Computed values

formula, space group, system, method, remark, atomic volume [Å^3/atom], experiment
elemental sulfur, Cmcm, at a pressure of 6 GPa, rev-vdW-DF2, -, 19.4, "S (Fddd) at ambient pressure: volume 25.76 Å³/atom (298 K, diffraction)"
orthorhombic BeSiN2, Pna21, -, PET-OMAD-S (machine-learned potential), -, 8.3, volume 8.36 Å³/atom (diffraction)
Ba2ZnAsSb, Cmc21, -, DFT (PBEsol), -, 33.1, -
lead zinc tungstate, I4/m, at a pressure of 12 GPa, DFT (r2SCAN), -, 12.0, -
C8H10N2, P21/c, at a pressure of 4 GPa, PET-MAD-S 1.6+D3(BJ) (machine-learned potential), -, 7.3, "C8H10N2 (P21/c) at ambient pressure: volume 9.35 Å³/atom (295 K, diffraction)"
Ge2SnSSe2, C2, -, DFT (LDA), -, 22.1, -
NaLa2TaO6, P21/c, under biaxial strain of +0.8% in the (100) plane, DFT (PBEsol), -, 13.9, -
Cd5SnSe4Te2, Pmm2, -, DFT (PBEsol), -, 25.0, -
NbFe4Co, F-43m, -, DFT (PBEsol), -, 11.7, -
MoNi3Ag4, R3m, -, EAM (force field), -, 15.3, -
Ga6N3PAs2, P3m1, -, PET-OMAD-S (machine-learned potential), -, 16.2, -
CB4Cl6O, R3m, at a pressure of 1 GPa, r2SCAN+D3(BJ), -, 19.6, "CB4Cl6O (R3m) at ambient pressure: volume 22.69 Å³/atom (292 K, diffraction)"
PbSn2HgSe4, Imma, "Imma-ordered, unlike-pair fraction 62%", PET-OMat-S (machine-learned potential), -, 27.6, -
TaWNb2Si4As4, I4mm, -, DFT (PBEsol), -, 15.6, -
Hf3ZrO2, C2/m, -, DFT (PBEsol), -, 15.1, -
Hf2Mn3Fe, R-3m, -, DFT (PBEsol), -, 13.5, -
TiPtTe4, P2/m, at 1.5 GPa, rev-vdW-DF2, -, 25.8, -
GeBiSbSe4, Pm, "Pm-ordered, unlike-pair fraction 67%", r2SCAN+rVV10, -, 26.7, -
Zn2Gd, Fd-3m, -, DFT (PBEsol), not the ground state, 18.5, -
Rb2TlTb3S6, C2/m, at a pressure of 1 GPa, DFT (PBEsol), -, 25.6, -
V2MoO8, Cmm2, -, DFT (r2SCAN), -, 13.0, volume 13.18 Å³/atom (diffraction)
Ta5CoSi2, P-4m2, -, optB86b-vdW, -, 15.7, -
KFeO6I, P312, at 5 GPa, SCAN+rVV10, -, 13.2, -
cadmium(II) selenide, Cmcm, -, rev-vdW-DF2, -, 25.1, CdSe (P63mc): volume 28.05 Å³/atom (diffraction)